Hf₂RuCu in Fm3̄m, no. 225, -1.6% strain applied along the [110] axis | HSE06 (remark: without LO-TO splitting) | ω_max(Γ): 169 cm⁻¹
HfPd₆Cd in P4/mmm, no. 123 | PET-OMat-S (machine-learned potential) (remark: without LO-TO splitting) | ω_max(Γ): 187 cm⁻¹
Lu₅N₄ in R3̄m, no. 166, same cell size and shape as Sc₅N₄ | r2SCAN+D3(BJ) (remark: without LO-TO splitting) | ω_max(Γ): 659 cm⁻¹
Ge₃SnS₂Se₂ in Cmmm, no. 65 | r2SCAN (remark: without LO-TO splitting) | ω_max(Γ): 223 cm⁻¹
Sr₂AuP in Fm3̄m, no. 225 | r2SCAN (remark: without LO-TO splitting) | ω_max(Γ): 152 cm⁻¹
TaMoW₂ in Fm3̄m, no. 225 | optB88-vdW (remark: without LO-TO splitting) | ω_max(Γ): 213 cm⁻¹
HfSnSe₂Te₂ in P3̄m1, no. 164, -3.6% uniaxial deformation along [0001], cell otherwise fixed | r2SCAN+D3(BJ) (remark: without LO-TO splitting) | ω_max(Γ): 246 cm⁻¹
ZrNbGaC in P6̄m2, no. 187 | PBEsol (remark: without LO-TO splitting) | ω_max(Γ): 615 cm⁻¹
YAuGe in P6₃mc, no. 186 | HSE06 (remark: without LO-TO splitting) | ω_max(Γ): 204 cm⁻¹
CuS in P63mc, -1.2% biaxial strain in the (0001) plane | PET-OMat-S (machine-learned potential) (remark: without LO-TO splitting) | ω_max(Γ): 322 cm⁻¹ [experimental value: CuS (hexagonal covellite, P63/mmc): highest zone-centre phonon 474.6 cm⁻¹ (powder, nanostructure, Raman spectroscopy)]
Fe₂InB₂ in Cmmm, no. 65 | r2SCAN (remark: not the ground state; without LO-TO splitting) | ω_max(Γ): 904 cm⁻¹
Ir₂Cu₂Pt in C2/m, no. 12 | r2SCAN (remark: without LO-TO splitting) | ω_max(Γ): 241 cm⁻¹
In₅AsSb₄ in Cm, no. 8 | PET-MAD-S 1.6+D3(BJ) (machine-learned potential) (remark: without LO-TO splitting) | ω_max(Γ): 208 cm⁻¹
Pb₂CuS₃ in Immm, no. 71 | HSE12 (remark: without LO-TO splitting) | ω_max(Γ): 322 cm⁻¹
Pb₂Sn₂SSe₃ in Pmm2, no. 25, +1.5% strain applied along the [010] axis | BEEF-vdW (remark: without LO-TO splitting) | ω_max(Γ): 188 cm⁻¹
Ti₄GaIn in P6̄m2, no. 187 | HSE06 (remark: without LO-TO splitting) | ω_max(Γ): 305 cm⁻¹